Formula & Space group & Case & Method & Result & experiment \\
\hline
Ge2Si2TiW & F222 & - & BLYP+SOC & density of states N(E) averaged over approximately EF ± 0.4 eV 0.363 states/eV per atom & - \\
ordered Ge3.5Si1.5C2 & R3m & - & LDA & density of states N(E) averaged over approximately EF ± 0.4 eV 0.187 states/eV per atom & - \\
IrRu3 & Imm2 & - & r2SCAN+SOC & density of states N(E) averaged over approximately EF ± 0.4 eV 0.818 states/eV per atom & - \\
TiMo5 & P2/m & - & MS0 & density of states N(E) averaged over approximately EF ± 0.4 eV 0.503 states/eV per atom & - \\
ordered Mo0.5W0.5C & P-1 & - & optB86b-vdW & density of states N(E) averaged over approximately EF ± 0.4 eV 0.456 states/eV per atom & - \\
Mn3Pt & R-3m & - & LDA & density of states N(E) averaged over approximately EF ± 0.4 eV 1.414 states/eV per atom; spin polarization near EF 6.47 %; largest on-site spin moment 0.409 Bohr magnetons & Mn3Pt (Cu3Au type, Pm-3m): ordered moment = 3 μB (for Mn, 77 K, atomically ordered) \\
AgNb4Pd & Cmmm & - & r2SCAN+SOC & density of states N(E) averaged over approximately EF ± 0.4 eV 0.652 states/eV per atom; alloy formation enthalpy from the Fmmm parent compounds Nb2Pd and Nb2Ag -2.228 meV atom⁻¹ & - \\
Au2Mo3Ta & Amm2 & - & rSCAN & density of states N(E) averaged over approximately EF ± 0.4 eV 0.664 states/eV per atom & - \\
AgCu3Ni & Cm & - & LDA & density of states N(E) averaged over approximately EF ± 0.4 eV 0.517 states/eV per atom & - \\
ZrMo4VN6 & R3 & on the lattice of ZrNb4VN6 & r²SCAN & density of states N(E) averaged over approximately EF ± 0.4 eV 0.616 states/eV per atom & - \\
Au4V & C2/m & - & PBEsol & density of states N(E) averaged over approximately EF ± 0.4 eV 0.763 states/eV per atom; maximum zone-centre vibrational frequency of the computational cell 200.0 cm^-1; largest on-site spin moment 2.022 Bohr magnetons & Au4V (I4/m): ordered moment = 1 μB (for V, pulsed-field magnetization) \\
BaEuGe4Ir2Ru2 & C222 & - & HISS & density of states N(E) averaged over approximately EF ± 0.4 eV 0.268 states/eV per atom; spin polarization near EF 1.60 %; largest on-site spin moment 6.990 Bohr magnetons & - \\
CdInTi10 & C2/m & - & HSE06 & density of states N(E) averaged over approximately EF ± 0.4 eV 0.814 states/eV per atom & - \\
In5Ni6Sn & R32 & - & HSE03 & density of states N(E) averaged over approximately EF ± 0.4 eV 0.376 states/eV per atom & - \\
CoHf8RhZn2 & I4/mmm & - & PBEsol+SOC & density of states N(E) averaged over approximately EF ± 0.4 eV 0.705 states/eV per atom; largest on-site spin moment 0.637 Bohr magnetons; magnitude of the largest atomic orbital magnetic moment 0.048 Bohr magnetons & - \\
Al4SrY & F-43m & - & HSE06 & density of states N(E) averaged over approximately EF ± 0.4 eV 0.451 states/eV per atom & - \\